DFT results

1. orthorhombic copper bismuth sulfide CuBiS2 (Amm2): PBEsol volume 19.6 Å³ per atom; vs experiment: CuBiS2 (Pnma): volume 21.85 Å³/atom (diffraction)
2. monoclinic indium aluminum nitride InAl5N6 (Cm), -1.2% biaxial strain in the (100) plane: CHGNet 0.3.0 (machine-learned potential) volume 11.3 Å³ per atom
3. O3-NaScO2 (R-3m), +4.5% biaxial strain in the (0001) plane: PBEsol volume 12.4 Å³ per atom; vs experiment: unstrained NaScO2 (R-3m): volume 11.77 Å³/atom (diffraction)
4. rock salt TiN, -0.75% biaxial strain in the (110) plane: PBE volume 9.5 Å³ per atom; vs experiment: unstrained TiN (Fm-3m): volume 9.49 Å³/atom (diffraction)
5. tetragonal Ge2HfSnO6 (I4mm), at 6 GPa: LDA volume 12.6 Å³ per atom
6. trigonal BSbO4 (P3121): PBEsol volume 11.5 Å³ per atom
7. monoclinic Hf4Zr2C3N3 (Cm), -1.2% biaxial strain in the (010) plane: PBE volume 12.1 Å³ per atom
8. trigonal W-Mo-Rh-Al compound WMoRh3Al7 (P312): PBE volume 14.9 Å³ per atom
9. hexagonal Zr3Si3N8 (P-6): PET-OMat-S+D3(BJ) (machine-learned potential) volume 13.5 Å³ per atom
10. tetragonal barium strontium titanium oxide BaSrTi2O6 (P4/mmm), -0.75% uniaxial strain along [001]: PET-OMat-S (machine-learned potential) volume 12.6 Å³ per atom
11. AlB2N3 (R32), at 1 GPa: rVV10 volume 10.2 Å³ per atom
12. Sr2BiTaO6 (Pmm2): rVV10 volume 17.1 Å³ per atom
13. orthorhombic sodium lithium sulfide NaLi2S3 (Amm2): MACE-MPA-0 (machine-learned potential) volume 19.5 Å³ per atom
14. monoclinic scandium manganese iron oxide ScMn5Fe2O12 (C2/m): PBE+U volume 10.5 Å³ per atom
15. cubic SrMnO3: PBEsol (remark: not the ground state) volume 10.9 Å³ per atom; vs experiment: SrMnO3 (P63/mmc): volume 11.64 Å³/atom (diffraction)
16. Mo2SSe3 (P-6m2), -0.75% biaxial strain in the (0001) plane: PET-MAD-S 1.6+D3(BJ) (machine-learned potential) volume 19.7 Å³ per atom
17. YScAl2O6 (P-3m1), -0.5% biaxial strain in the (10-10) plane: PBE volume 11.2 Å³ per atom
18. monoclinic chromium manganese selenide CrMn2Se3 (C2/m): PBEsol volume 17.0 Å³ per atom
19. TiNbCo4 (R-3m): PBEsol volume 11.9 Å³ per atom
20. orthorhombic Hf2ZrSiS8 (Pmm2), at 4.5 GPa: PET-OMAD-S (machine-learned potential) volume 19.4 Å³ per atom
21. GeBi2Te4 (R-3m), at 8 GPa: LDA volume 27.3 Å³ per atom; vs experiment: GeBi2Te4 (R-3m) at ambient pressure: volume 29.61 Å³/atom (diffraction)
22. tetragonal bismuth ruthenium aluminum oxide Bi2RuAlO6 (P4/mmm): vdW-DF-cx volume 11.6 Å³ per atom
23. trigonal InGaPSb (P3m1): PET-OMat-S (machine-learned potential) volume 28.2 Å³ per atom
24. orthorhombic WCrGe2Si2 (Amm2): MACE-MPA-0 (machine-learned potential) volume 13.9 Å³ per atom
25. rhombohedral copper silver bromide CuAgBr2 (R3m), -2% uniaxial strain along [0001]: PBEsol volume 25.1 Å³ per atom
26. rhombohedral Ge2SiC (R3m): r2SCAN+rVV10 volume 19.7 Å³ per atom
27. monoclinic Ti4CN3 (C2/m), +2.25% biaxial strain in the (001) plane: r²SCAN volume 10.0 Å³ per atom
28. hexagonal Pd6Ge2Si (P-6): PBEsol volume 14.5 Å³ per atom
29. orthorhombic Nb-W compound NbW (Cmme): MACE-MPA-0 (machine-learned potential) volume 17.1 Å³ per atom
30. cubic potassium tungsten oxide K3W4O12 (Im-3m), -1% uniaxial strain along [001]: PBEsol volume 12.3 Å³ per atom
31. orthorhombic zirconium titanium silicide ZrTiSi2 (Pmmn): optB88-vdW volume 16.9 Å³ per atom
32. HfTi3O8 (P2), -2% uniaxial strain along [001]: MACE-MPA-0 (machine-learned potential) volume 10.9 Å³ per atom